Calculated properties

tetragonal Ba2Se6SnTi [P4/mmm, #123] was studied in DFT (PBEsol), where its density equals 5.556 g/cm³, its mean distance to the nearest neighbour equals 2.747 Å, its lattice constant a equals 5.138 Å, its lattice constant c equals 10.36 Å and its mean distance from the Ti site to its 6 nearest neighbours equals 2.536 Å.
Within r2SCAN meta-GGA, hexagonal ordered Ni2Ge0.5Sn0.5 [P-6m2, #187] is found to have a density of states within about 0.2 eV of the Fermi level of 0.602 states/eV per atom.
Within r²SCAN+rVV10, monoclinic ordered Sc0.5In0.5N [C2/m, #12] (remark: doubtful) is found to have a hole mass (harmonic mean over directions) of 0.721 m_e.
tetragonal BaHfNbO6Sr [P42/mmc, #131] was studied in DFT (PBE), where its density equals 6.996 g/cm³, its mean distance to the nearest neighbour equals 2.218 Å, its lattice constant a equals 5.837 Å and its lattice constant c equals 8.254 Å.
tetragonal AgDyO2 [I41/amd, #141] was studied in r2SCAN meta-GGA, where its formation energy equals -2.28 eV/atom.
tetragonal ordered Mg0.5Cd0.25Zn0.25O [P4mm, #99] was studied in MACE-MPA-0 (machine-learned potential), where its shear modulus (Hill average) equals 47.79 GPa, its Young's modulus (Hill average) equals 126.6 GPa, its elastic constant C11 equals 267.8 GPa, its elastic constant C12 equals 79.54 GPa, its elastic constant C13 equals 109.6 GPa and its elastic constant C33 equals 103.8 GPa.
Cs2AgAuI3Cl3 [Amm2] (Amm2 order with 67% unlike pairs) was studied in DFT (PBE) (remark: doubtful), where its electron effective mass equals 0.53 m_e.
Within CHGNet 0.3.0 (machine-learned potential), cubic NTi [Fm-3m, #225] (in the ScN lattice) is found to have an elastic constant C11 of 108.5 GPa, an elastic constant C12 of 182.9 GPa and an elastic constant C44 of 60.99 GPa. Measurements on unstrained NTi (cubic, Fm-3m) find a C11 of 625 GPa, a C12 of 165 GPa and a C44 of 163 GPa.
monoclinic Ge2O6Ti [C2, #5] (-3% [001] uniaxial strain) was studied in DFT (PBEsol), where its calculated smallest direct gap equals 4.224 eV.
Within DFT (PBEsol), orthorhombic CdCoF4 [Cmmm, #65] (↑↓↑↓ spin stacking of (010) planes) is found to have a volume of 13.3 Å³/atom.
monoclinic GeHf2O6 [C2, #5] was studied in MACE-MPA-0 (machine-learned potential) (remark: without LO-TO splitting), where its highest zone-center phonon equals 866 cm-1.
Within r2SCAN meta-GGA, rhombohedral Hf2N4Zr [R3m, #160] is found to have an electron effective mass of 0.29 m_e.
tetragonal CdFe2O4 [I41/amd, #141] was studied in MS2 (remark: doubtful: it includes the strain energy of another functional's geometry), where its formation energy equals -1.48 eV/atom. When CdFe2O4 (Fd-3m) is measured, the formation enthalpy is -1069.8 kJ/mol.
Within PET-OMAD-S (machine-learned potential), tetragonal ordered Hf0.5Zr0.5C [P4/mmm, #123] (-1.5% [100] uniaxial strain) is found to have an energy relative to the unstrained cell of 2.978 meV/atom and a uniaxial stress, positive in tension of -5.201 GPa.
Within DFT (PBEsol), GaAl4P2Sb3 [R3m] is found to have a lattice constant a of 4.154 Å, a lattice constant c of 51.01 Å, a density of 3.953 g/cm³, a mean distance to the nearest neighbour of 2.497 Å, a shortest distance from P to its first shell of neighbours of 2.374 Å and a longest distance from P to its first shell of neighbours of 2.488 Å.
Within DFT (PBEsol), rhombohedral GaInO3 [R3c, #161] (in the ScInO3 lattice) is found to have a lowest optical phonon at the zone centre (negative if imaginary) of 105.0 cm⁻¹.
Within r2SCAN meta-GGA, o-B3Ni4 ((001) biaxial strain, ε = -3%) is found to have a longest distance from Ni to its first shell of neighbours of 2.653 Å and a strain normal to the (001) plane of 3.164 %.
Within DFT (PBEsol), orthorhombic Ag2Mg [Immm, #71] is found to have a density of states within about 0.2 eV of the Fermi level of 0.300 states/eV per atom and a mean Fermi velocity of 12.26 10⁵ m/s.
hexagonal Pt5Th [P6/mmm, #191] was studied in PET-OMat-S (machine-learned potential), where its bulk modulus equals 194 GPa.
Within PBEsol+U, Ba3Ti2SnO9 [Cmmm] (at 5 GPa) is found to have a volume of 12.9 Å³/atom.
tetragonal MnRuTi2 [P4/mmm, #123] was studied in SevenNet-l3i5 (machine-learned potential) (remark: without LO-TO splitting), where its highest zone-center phonon equals 284 cm-1.
Within PET-OMAD-S (machine-learned potential), Sn3S2Se [P-3m1] (remark: without LO-TO splitting) is found to have a highest zone-center phonon of 209 cm-1.
trigonal ordered In0.375Ga0.625Te0.375Se0.625 [P3m1, #156] was studied in HSEsol, where its calculated smallest direct gap equals 0.517 eV.
trigonal ordered Mg0.5Zn0.5O [P3m1, #156] ((10-10) biaxial strain, ε = -3%) was studied in vdW-DF-cx, where its volume equals 9.3 Å³/atom.
tetragonal AlN3Sc2 [I4/mmm, #139] ((110) biaxial strain, ε = -2.4%) was studied in PET-OMat-S+D3(BJ) (machine-learned potential), where its energy relative to the unstrained cell equals 19.35 meV/atom and its mean in-plane stress, positive in tension equals -13.17 GPa.
Within DFT (PBEsol), MoGeSi [Pnma] (+1.2% biaxial strain in the (001) plane) is found to have a volume of 15.0 Å³/atom.
W2MoN3 [P-6m2] (-2% biaxial strain in the (0001) plane) was studied in PET-MAD-S 1.6 (machine-learned potential), where its volume equals 9.8 Å³/atom.
alpha-V2O5 [Pmmn] was studied in PBE+D3(BJ), where its volume equals 12.9 Å³/atom. Experiment gives it a volume of 12.91 Å³/atom (diffraction).
PbSi2N4 [P21/m] was studied in DFT (PBE), where its calculated smallest direct gap equals 1.073 eV.
Within DFT-LDA, tetragonal BaHI [P4/nmm, #129] is found to have a lattice constant a of 4.625 Å, a lattice constant c of 7.395 Å, a density of 5.569 g/cm³, a mean distance to the nearest neighbour of 2.901 Å, a shortest distance from H to its first shell of neighbours of 2.645 Å and a longest distance from H to its first shell of neighbours of 2.645 Å. As measured, it has a = 4.818, c = 7.851 Å (PbFCl type) and a density of 4.8 g/cm³ (PbClF type, 298 K).
SnSi5C2 [Cm] (-1.5% biaxial strain in the (001) plane) was studied in r2SCAN meta-GGA, where its density of states within about 0.2 eV of the Fermi level equals 0.064 states/eV per atom, its energy relative to the unstrained cell equals 5.984 meV/atom and its mean in-plane stress, positive in tension equals -3.877 GPa.
tetragonal IrRh2Sn [I4/mmm, #139] (+1.2% [001] uniaxial strain) was studied in DFT (PBE), where its volume equals 15.8 Å³/atom.